{"formula": "tetragonal CsKHfO3", "sg": "No. 107", "xc": "r2SCAN", "static dielectric constant": 10.2}
{"formula": "Bi2BrCl", "sg": "Cm", "xc": "optB86b-vdW", "calculated energy gap [eV]": 0.56}
{"formula": "CuZn", "sg": "P213", "xc": "PBEsol", "V/N [Å^3/atom]": 12.6, "measured": "CuZn (Pm-3m): volume 12.77 Å³/atom (diffraction)"}
{"formula": "rhombohedral Lu3InO6", "sg": "No. 148", "xc": "r2SCAN", "V/N [Å^3/atom]": 13.7}